DFT results

compound; symmetry; case; functional; remark; result; experiment
ordered ZnS0.75Te0.25; #156; -; DFT (PBEsol); -; "unit cell dimension a 3.913 Å; c-axis lattice parameter 12.84 Å; crystal density 4.734 g/cc; mean nearest-neighbor separation 2.351 Å"; -
RuCoNiSi6; #107; under 3 GPa; rVV10; -; density of states within about 0.2 eV of the Fermi energy 0.376 states/eV per atom; -
ordered KAgSe0.5Te0.5; #99; uniaxial [001] strain of +2.4%; DFT (PBE); without LO-TO splitting; highest optical phonon frequency at Γ 131 cm-1; -
fcc cobalt metal; -; -; DFT (r2SCAN); -; "C12 175.4 GPa; C44 168.3 GPa; largest local magnetic moment (spin contribution) 1.892 μB; Voigt-Reuss-Hill Poisson ratio ν_VRH 0.282; aggregate compressional wave velocity VP 6.297 km s⁻¹; polycrystalline shear wave velocity 3.470 km s⁻¹"; "C12 160 GPa (298 K), C44 92 GPa (298 K), Poisson's ratio 0.337 (β (fcc), 298 K); Co (P63/mmc): longitudinal speed of sound 5.73 km/s (298 K), transverse speed of sound 3000 m/s, or 3 km/s; Co (cubic close-packed (fcc), nanocrystalline, Fm-3m): ordered moment 1.8 μB (film, 21.6 nm, for Co, 300 K, SQUID magnetometry)"
La2PbS4; I-42d; +3% uniaxial strain along [110], other dimensions held; DFT (PBE); doubtful; mh* (harmonic average over directions) 0.767 mₑ; -
SnGeSi2O8; Imm2; +2% biaxial strain in the (010) plane, other dimensions held; SevenNet-0 (machine-learned potential); -; "strain-induced change in total energy 15.02 meV/atom; half-trace of the in-plane stress tensor (compression negative) 11.94 GPa"; -
MgZnO2; P3m1; -3% biaxial strain in the (0001) plane; DFT-LDA; -; "mh* (harmonic average over directions) 0.980 mₑ; strain-induced change in total energy 15.07 meV/atom; half-trace of the in-plane stress tensor (compression negative) -7.083 GPa"; -
β-trisilicon tetranitride; -; -; DFT (PBE); -; heat of formation -1.09 eV per atom; formation enthalpy -828 kJ/mol, or -1.226 eV/atom (powder, 298.15 K, fluorine combustion calorimetry)
Ge2CO2; -; 2D slab, -1.5% in-plane biaxial strain; PBE+D3; -; "strain-induced change in total energy 4.900 meV/atom; avg. in-plane σ2D (tension > 0) -2.768 N/m"; -
Ba2SmCu3O7; Pmmm; -1% biaxial strain in the (001) plane; DFT (PBEsol); -; "unit cell dimension a 3.765 Å; cell length b 3.836 Å; c-axis lattice parameter 11.63 Å; crystal density 7.193 g/cc; mean nearest-neighbor separation 2.059 Å; distance from samarium to the closest atom in its first coordination shell 2.387 Å"; Ba2SmCu3O7 (Pmmm): a = 3.85, b = 3.906, c = 11.734 Å (diffraction, on the paper's own axes)
ordered Hf0.25Ti0.75O2; #13; P2/c atomic arrangement with 50% mixed pairs; DFT (PBE); doubtful: it includes the strain energy of another functional's geometry; total energy with respect to the C222-ordered phase 1.443 meV/atom; -
Zr3Se2S4; #2; -; PET-OMAD-S+D3(BJ) (machine-learned potential); -; volume per atom 21.2 Å³/atom; -